Simulation summary

Calculations on the (001) surface plane of foordite SnNb2O6 (t_film = 8.3 Å) with HSE03 yield an electron affinity of 4.03 eV. Calculations on the (110) surface plane of NH4At (P-43m) (t_film = 15.4 Å) with r2SCAN yield an electron affinity of 2.28 eV. With HSE06, we obtain for the (001) surface plane of YNiO3 (Pnma) (t_film = 5.1 Å) an electron affinity of 5.37 eV. With r2SCAN+D3(BJ), we obtain for a sheet of VPtSSe3 (Cm) (1 layer) (remark: doubtful) an electron affinity of 5.10 eV. Calculations on a sheet of Cu2MoSe4 (I-42m) (1 layer) with optPBE-vdW yield an electron affinity of 4.44 eV. Calculations on the (010) surface plane of Cs2K2OsO4 (C2/m) (t_film = 9.6 Å) with HSE06 yield an electron affinity of 1.99 eV. With PBEsol, we obtain for a (110)-oriented film of Cd2ZnSe3 (thickness ≈ 8 Å, indexed as {21-30} in the underlying hexagonal cell, S substituted for the outermost Se) an electron affinity of 4.17 eV. Calculations on the (100) surface plane of BaGaAlTe4 (P4/nbm) (t_film = 4.2 Å) with HSE12 yield an electron affinity of 3.01 eV. Calculations on the (100) surface plane of AgZnVO4 (I-4) (t_film = 5.1 Å) with PBEsol yield an electron affinity of 4.59 eV. With LAK, we obtain for the (100) surface plane of SrBe2P2 (I4/mmm) (t_film = 9.1 Å) an electron affinity of 3.75 eV. Calculations on a two-dimensional structure of α-MgCl2 (R-3m) (layer count 4) with rev-vdW-DF2 yield an electron affinity of 2.68 eV. With rVV10, we obtain for a two-dimensional structure of Na2UI6 (R-3) (layer count 2) an electron affinity of 5.11 eV. Calculations on the (10-10) surface of CaSb (P63/mmc) (8.2 Å film) with HSE06 yield an electron affinity of 2.92 eV. With rSCAN, we obtain for the (100) surface of KH2MnPO5 (Pmn21) (11.3 Å film) (remark: not the ground state) an electron affinity of 1.74 eV. Calculations on the (11-20) surface plane of RbLi2InCl6 (R-3) (t_film = 9.6 Å) with HSEsol+SOC yield an electron affinity of 3.61 eV. Calculations on the (110) surface plane of NaAuC2 (P4/mmm) (t_film = 10.5 Å) with PBEsol+D3 yield an electron affinity of 3.85 eV. With r2SCAN, we obtain for the (110) surface of CsIF (I4/mmm) (12.3 Å film) an electron affinity of 3.01 eV. With PBEsol, we obtain for the (11-20) surface plane of CsKZn2As2 (P-3m1) (t_film = 8.4 Å) an electron affinity of 2.41 eV. With r2SCAN+D3(BJ), we obtain for the (111) surface plane of vacancy-ordered double perovskite Cs2SnBr6 (t_film = 6.2 Å) an electron affinity of 4.33 eV. With r2SCAN, we obtain for the (100) surface plane of CaYSe2F (P4/nmm) (t_film = 7.9 Å) an electron affinity of 3.71 eV. With r2SCAN, we obtain for the (11-20) surface plane of LaNiSb (P63/mmc) (t_film = 6.5 Å) an electron affinity of 3.45 eV. With r2SCAN+rVV10, we obtain for the (100) surface plane of BaCaSi (Pnma) (t_film = 4.2 Å) an electron affinity of 1.87 eV. With MVS, we obtain for a two-dimensional structure of VTeI (P21/m) (layer count 2) an electron affinity of 4.76 eV. Calculations on a (001)-oriented film of ZrS2 (ca. 13 Å thick, outermost sulfur exchanged for oxygen) with PBEsol yield an electron affinity of 4.81 eV. Calculations on the (100) surface of BaZnO2 (Pnma) (9.0 Å film) with HSE06 yield an electron affinity of 1.51 eV. With HSE06+D3, we obtain for a sheet of AlCl3 (R-3) (1 layer) an electron affinity of 1.76 eV. With HSE06, we obtain for the (001) surface plane of MoSi2O6 (C2/c) (t_film = 9.7 Å) an electron affinity of 6.72 eV. Calculations on a two-dimensional structure of MoTe2 (P63mc) (1-layer slab) with rVV10 yield an electron affinity of 3.98 eV. Measurements on MoTe2 (P63/mmc) find an electron affinity of 4.14 eV (film, 5.6 nm, UPS valence edge combined with the Tauc gap). Calculations on the (010) surface of Cu2ZnSiS3Se (Cm) (14.8 Å film) with r2SCAN+D3(BJ) yield an electron affinity of 3.90 eV. Calculations on the (100) surface plane of Cd5OS4 (I-4m2) (t_film = 6.1 Å) with HISS (remark: doubtful: the cells may differ in a second way, such as a distortion that only some of them made, so their differences needn't come from the stated change) yield an electron affinity of 3.98 eV. With LDA, we obtain for a two-dimensional structure of Pb2ZnO2Cl2 (C2/m) (1-layer slab) an electron affinity of 2.93 eV. Calculations on the (010) surface plane of Ag2CdSiS3Se (Cm) (t_film = 3.9 Å) with WC yield an electron affinity of 3.52 eV.